Calculated properties

Q: What does PBEsol give for Pt5Cu4 (I4/mmm)?
A: The formation energy is -0.09 eV/atom.

Task: estimate the r²SCAN result for tetragonal Ga2S2Te (I4_1md, no. 109).
Answer: theoretical smallest direct gap 2.602 eV

Task: estimate the AM05 result for Li6InSn (P-6m2) (on the lattice of Mg6InSn).
Answer: density of states within about 0.2 eV of the Fermi level 0.460 states/eV per atom

Task: estimate the LDA result for rhombohedral Ag4CaP2 (R-3m, no. 166).
Answer: volume 17.6 Å³/atom

Task: estimate the r²SCAN+D4 result for trigonal Ca2CdO3 (P-3m1, no. 164).
Answer: volume 13.4 Å³/atom

Q: What does LDA give for trigonal KLi2LaP2 (P-3m1, no. 164)?
A: The elastic constant C13 is 20.59 GPa, the elastic constant C33 is 48.38 GPa, the elastic constant C44 is 25.96 GPa, the Poisson's ratio (Hill average) is 0.186, the longitudinal speed of sound in a polycrystal is 4.966 km/s and the transverse speed of sound in a polycrystal is 3.085 km/s.

Q: What does r²SCAN give for ScRuPtSn (I-4m2)?
A: The formation energy is -0.77 eV/atom.

Task: estimate the TM result for MgHgO2 (R-3m) (at 16 GPa).
Answer: volume 11.8 Å³/atom

Q: What does PBEsol give for orthorhombic Ca4SeTe3 (Cmmm, no. 65)?
A: The lowest optical phonon at the zone centre (negative if imaginary) is 58.73 cm⁻¹, the mean electronic relative permittivity is 6.669 and the long-wavelength refractive index (mean over directions) is 2.582.

Q: What does r²SCAN give for PbBiO2F (P21/m)?
A: The lowest optical phonon at the zone centre (negative if imaginary) is 47.35 cm⁻¹, the mean electronic relative permittivity is 4.622 and the long-wavelength refractive index (mean over directions) is 2.150.

Q: What does r²SCAN+D3(BJ)-ATM give for monoclinic MgBiAsO4 (Cm, no. 8)?
A: The highest zone-centre vibration of the computed cell is 687.2 cm⁻¹.

Task: estimate the MACE-MPA-0 (machine-learned potential) result for hexagonal ZrGa2 (P6/mmm, no. 191) (remark: without LO-TO splitting).
Answer: highest zone-center phonon frequency 292 cm-1

Q: What does r²SCAN give for monoclinic Zn3In3AsP2Te3 (Cm, no. 8)?
A: The hole mass (harmonic mean over directions) is 0.205 m_e, the highest zone-centre vibration of the computed cell is 326.9 cm⁻¹ and the energy of mixing from ZnInAsTe and ZnInPTe in the R3m structure is 0.029 meV/atom.

Q: What does HSE06 give for rhombohedral Cd4HgS2Se3 (R3m, no. 160)?
A: The lowest optical phonon at the zone centre (negative if imaginary) is 22.39 cm⁻¹.

Q: What does HSE06 give for Ge5SSeTe3 (Cm) (+2% biaxial strain in the (001) plane)?
A: The longest distance from Te to its first shell of neighbours is 3.371 Å and the strain normal to the (001) plane is -1.556 %.

Q: What does PBEsol give for tetragonal BaTi2P2 (I4/mmm, no. 139)?
A: The bulk modulus is 66 GPa.

Task: estimate the PBEsol result for tetragonal Rb2PoI6 (I4/m, no. 87).
Answer: shear modulus (Hill average) 4.22 GPa, Young's modulus (Hill average) 11.25 GPa, elastic constant C11 19.35 GPa, elastic constant C12 4.85 GPa and elastic constant C13 8.55 GPa

Task: estimate the PBEsol result for tetragonal GeSn4SeTe4 (I4mm, no. 107) (remark: doubtful: the cells may differ in a second way, such as a distortion that only some of them made, so their differences needn't come from the stated change).
Answer: lowest optical phonon at the zone centre (negative if imaginary) -72.17 cm⁻¹

Task: estimate the r²SCAN result for Au3Zn (Cmmm).
Answer: volume 16.8 Å³/atom
In the lab, Au3Zn (Cmce) shows a volume of 16.26 Å³/atom (diffraction).

Q: What does sX-LDA give for hexagonal xenon (P6_3/mmc, no. 194) (at 4.5 GPa)?
A: The lowest optical phonon at the zone centre (negative if imaginary) is 45.97 cm⁻¹.

Q: What does HSE06 give for rhombohedral BaRhAg2 (R-3m, no. 166)?
A: The volume is 25.6 Å³/atom.

Task: estimate the PET-OMAD-S (machine-learned potential) result for trigonal In2GaN2As (P3m1, no. 156).
Answer: formation energy 0.10 eV/atom

Q: What does RPA@r²SCAN give for cubic Fe4SiGe3 (Im-3m, no. 229)?
A: The energy of mixing from FeSi and FeGe in the Pm-3m structure is 13.01 meV/atom.

Q: What does r²SCAN give for tetragonal BeZnGeTe4 (I-4, no. 82)?
A: The formation energy is -0.30 eV/atom.